Calculated properties

| Formula | Symmetry | measured | Functional | Result |
|---|---|---|---|---|
| U5CS3 | P63/mcm, No. 193 | - | r²SCAN | enthalpy of formation -0.99 eV atom⁻¹ |
| Tl2HgSe2 | Ibam | - | r²SCAN+rVV10 | enthalpy of formation -0.30 eV atom⁻¹ |
| Cs2KP | F-43m | - | HSE06 | computed electronic band gap 1.80 eV |
| Fe3VO6 (iron vanadium oxide) | C2/m, No. 12 | - | r²SCAN+U | magnetic moment 0.00 μB per atom |
| intermetallic Ca2Pd2Ga | C2/c, No. 15 | - | r²SCAN+rVV10 | density 5.73 g/cm³; energy above the lowest-energy combination of other phases -33 meV per atom; atomization energy per atom 4.05 eV atom⁻¹; D(EF) 0.23 per eV per atom |
| SrGeN2 | Pna21 | - | r²SCAN | density 5.29 g/cm³; energy above the lowest-energy combination of other phases 50 meV per atom; atomization energy per atom 4.50 eV atom⁻¹ |
| BIT | I4/mmm, No. 139 | - | r²SCAN | magnetic moment 0.00 μB per atom |
| CoMn2TeO6 | R3, No. 146 | - | r²SCAN+U | magnetic moment 0.30 μB per atom |
| CsLuMnSe3 (cesium lutetium manganese selenide) | Cmcm, No. 63 | - | r²SCAN+rVV10 | largest site-resolved magnetic moment 4.11 μ_B; net magnetization 0.00 T; FM stabilisation energy against the most favourable competing order -80 meV per magnetic atom |
| tetragonal TlSe | I4/mcm | smallest direct gap 0.99 eV (in the basal plane, polarised optical measurement), band gap 0.75 eV (tetragonal), density 8.2 g/cm³ (tetragonal) | HSEsol | computed smallest valence-to-conduction band separation at the same k-point 0.96 eV; computed electronic band gap Eg with SOC included 0.44 eV; density 8.50 g/cm³; energy above the lowest-energy combination of other phases -29 meV per atom |
| intermetallic Ba3Ga2Sn2 | Immm, No. 71 | - | r²SCAN | enthalpy of formation -0.74 eV atom⁻¹ |
| La2YMn3P3O3 | Cmme, No. 67 | - | r²SCAN | magnetic moment 0.00 μB per atom |
| Rb5Pd2Cl9 | C2/m | - | r²SCAN+rVV10 | largest site-resolved magnetic moment 0.91 μ_B; net magnetization 0.00 T; FM stabilisation energy against the most favourable competing order -106 meV per magnetic atom |
| B4Se3S3 | P63/m | - | r²SCAN+rVV10 | density 2.71 g/cm³; energy above the lowest-energy combination of other phases 55 meV per atom; atomization energy per atom 4.54 eV atom⁻¹ |
| Sc3TcC4 (scandium technetium carbide) | Immm, No. 71 | - | r²SCAN | G 129.3 GPa; elastic modulus 317 GPa |
| Cs10Pd3Pt2 | Immm | - | PBE | computed smallest valence-to-conduction band separation at the same k-point 0.94 eV |
| LiMn2AsO6 | R3, No. 146 | - | r²SCAN+U | largest site-resolved magnetic moment 4.13 μ_B; net magnetization 0.00 T; FM stabilisation energy against the most favourable competing order -0.7 meV per magnetic atom |
| Cr4NiB4H | Imm2, No. 44 | - | r²SCAN | enthalpy of formation -0.30 eV atom⁻¹ |
| Rb3Mn2As2F13 | C2/m | - | r²SCAN+U | FM stabilisation energy against the most favourable competing order -19.7 meV per magnetic atom |
| wurtzite-stannite Ag2HgSnSe4 | - | volume 27.13 Å³/atom (diffraction) | PBE | atomic volume 29.1 A^3/atom |
| Eu4As2O | I4/mmm, No. 139 | - | r²SCAN | enthalpy of formation -1.86 eV atom⁻¹ |
| chalcopyrite CuGaTe2 | I-42d | density 5.99 g/cm³ (chalcopyrite), cohesive energy 3.239 eV per atom (heat of atomization) | r²SCAN | density 5.90 g/cm³; energy above the lowest-energy combination of other phases -54 meV per atom; atomization energy per atom 3.16 eV atom⁻¹ |
| sodium orthothiostannate | P-421c, No. 114 | - | HSE06 | computed smallest valence-to-conduction band separation at the same k-point 3.19 eV |
| Li3NiOF3 | P4/mmm, No. 123 | - | r²SCAN+U | enthalpy of formation -2.64 eV atom⁻¹ |